Calculated properties

## tetragonal bismuth niobate (No. 141)
r2SCAN+rVV10 results
cell volume per atom: 16 Å³ per atom
expt.: BiNbO4 (P-1): volume = 13.55 Å³/atom (diffraction)

## rhombohedral CsLa3O5 (No. 160)
r²SCAN results
cell volume per atom: 19 Å³ per atom

## monoclinic Co2(PO4)F (No. 12)
r2SCAN+U results
cell volume per atom: 13 Å³ per atom

## tetragonal manganese dihydride (No. 139)
r²SCAN results
density: 5.10 g/cm3
atomization energy per atom: 2.68 eV per atom
DOS at EF: 0.176 per eV per atom

## TcN (Imm2)
r²SCAN results
shear elastic modulus: 58 GPa
Young's modulus: 162 GPa

## triclinic LiV3S6 (No. 2)
r²SCAN results
formation enthalpy: -1.2 eV per atom

## rhombohedral Mg2NiIrO6 (No. 146)
r2SCAN+U results
max. atomic moment: 1.56 μ_B
spontaneous magnetization: 0.11 T

## tetragonal BaPdSn3 (No. 107)
PBE results
density: 7.14 g/cm3
signed distance to the hull of all other phases (positive above): -68 meV per atom
atomization energy per atom: 3.67 eV per atom
DOS at EF: 0.38 per eV per atom

## BaPbTeO6 (P6322)
HSE06 results
calculated bandgap energy: 3.3 eV

## tetragonal CsNa2 (No. 140)
r²SCAN results
formation enthalpy: 0.0 eV per atom

## trigonal Cs4Co2Al2O9 (No. 147)
r2SCAN+U results
calculated Eg^dir: 1.72 eV

## hexagonal lithium fluoride (No. 187)
r²SCAN results
cell volume per atom: 8 Å³ per atom
expt.: LiF (Fm-3m): volume = 8.17 Å³/atom (diffraction)

## CsLuTa2O7 (R3)
r²SCAN results
formation enthalpy: -3.1 eV per atom

## rhombohedral Mn3NiSi4 (No. 146)
r²SCAN results
density: 6.09 g/cm3
signed distance to the hull of all other phases (positive above): 36 meV per atom
atomization energy per atom: 4.46 eV per atom
DOS at EF: 0.54 per eV per atom

## rhombohedral Er2Rh3Si (No. 166)
r²SCAN results
cell volume per atom: 17 Å³ per atom

## cubic ScRu2In (No. 225)
r²SCAN results
net magnetic moment μ: 0.1 μB per atom